compound & symmetry & system & experimental value & theory & remark & result \\
\hline
LuCu5 & F-43m & Pt substituting for Cu (6-fold site), 1 in 20 & - & PET-OMAD-S (machine-learned potential) & - & ΔE_sub -1.20 eV \\
vanadium sulfide VS₂ & P3̄m1 & isolated sheet, 3 layers thick & - & PBE & - & work function Φ 5.51 eV \\
orthorhombic GeS & - & isolated sheet, 2 layers thick & GeS (Pnma): electron affinity 4.11 eV (photoemission ionisation energy minus band gap) & PBEsol & - & E_vac − E_CBM 3.55 eV \\
niobium selenide NbSe₂ & P6₃/mmc & isolated sheet, 2 layers thick & - & PBE+D3(BJ) & - & cleavage energy 0.67 J/m² \\
B2 CoFe (110) surface & - & 8.0 Å thin film & - & PBE & - & surface energy per unit area 2.29 J/m² \\
HfGa intermetallic & P6̄m2 & (112̄0) face, 7.8 Å thin film & - & PET-OMat-S (machine-learned potential) & - & surface energy per unit area 1.30 J/m² \\
platinum nickel silicide PtNi₃Si₄ & R3 & - & - & r2SCAN & - & density of states within about 0.4 eV of the Fermi energy 0.346 states/eV per atom \\
CSTl₂V (112̄0) surface & P6̄m2 & 6.9 Å thin film & - & r2SCAN & - & theoretical E_g 0.00 eV \\
huebnerite MnO₄W (001) surface & - & 5.0 Å thin film & - & MACE-MPA-0 (machine-learned potential) & - & surface energy per unit area 0.85 J/m² \\
rubidium sodium lithium oxide Rb₃NaLi₄O₄ & Pm & - & - & PBEsol & doubtful: the cell and its end members may not have kept one structure & mixing energy relative to RbLiO and NaLiO in the Pnma structure 31.75 meV per atom \\
tungsten titanium nitride WTiN₂ & P3̄m1 & (101̄0) face, 4.9 Å thin film & - & PBE & - & surface energy per unit area 1.87 J/m² \\
NaCl-type ITl (110) surface & - & 10.1 Å thin film & - & PET-MAD-S 1.6 (machine-learned potential) & - & surface energy per unit area 0.15 J/m² \\
IIn₂Sb & - & selenium substituting for iodine (Se_I) in a sheet, 25% Se substitution & - & r2SCAN & - & separation of the outermost nuclei along the surface normal 5.702 Å; average of the 3 shortest interatomic distances from the doping site 2.727 Å; per-atom area change ΔA/A_0 -7.320 % \\
gallium aluminum phosphide GaAlP₂ & R3m & (112̄0) face, 9.7 Å thin film & - & LAK & - & ionization potential (IP) 5.96 eV \\
Ga₄SSe₂Te & P2/m & isolated sheet, 2 layers thick & - & HSE06@PBE & - & E_vac − E_CBM 3.58 eV \\
BaCl₂F₂Sr (110) surface & Imma & 6.5 Å thin film & - & revTPSS & - & E_vac − E_CBM 1.20 eV \\
C₅Si₄Sn & R3m & neutral silicon vacancy (V_Si) (site 4 of 4), pure-element reservoirs, 40-atom supercell & - & PBEsol & - & defect formation energy 7.01 eV \\
magnesium cadmium zinc sulfide Mg₂CdZnS₄ & Pm & antimony substituting for sulfur (Sb_S) (next to 3 Mg and 1 Zn), 1 of 16 replaced & - & PW91 & - & theoretical largest spacing between adjacent energy levels near the Fermi level 1.147 eV; theoretical gap between the highest occupied and lowest unoccupied levels 0.000 eV \\
cubic Laves phase Zn₂Zr & - & neutral zinc-on-zirconium antisite (Zn_Zr), 24 atoms/cell & - & LDA & - & density of states within about 0.4 eV of the Fermi energy 0.776 states/eV per atom \\
calcium zinc silicide CaZn₂Si₂ & Imm2 & - & - & PBE & - & a-axis length 4.086 Å; unit-cell edge length b 4.368 Å; lattice parameter c 10.33 Å \\
PdNi₂ intermetallic & C2/c & (001) face, 8.4 Å thin film & - & EAM (force field) & - & surface energy per unit area 1.56 J/m² \\
Mo2SeTe3 & P3m1 & - & - & r2SCAN0 & - & theoretical largest spacing between adjacent energy levels near the Fermi level 1.792 eV; theoretical gap between the highest occupied and lowest unoccupied levels 1.792 eV \\
SSb₄Se₂Te₃ & Cm & isolated sheet, 1L & - & HSE06@PBE & - & theoretical E_g (direct) 1.293 eV \\
indium gallium phosphide In₂GaP₃ & Imm2 & (010) face, 18.2 Å thin film & - & WC & - & E_vac − E_CBM 4.04 eV \\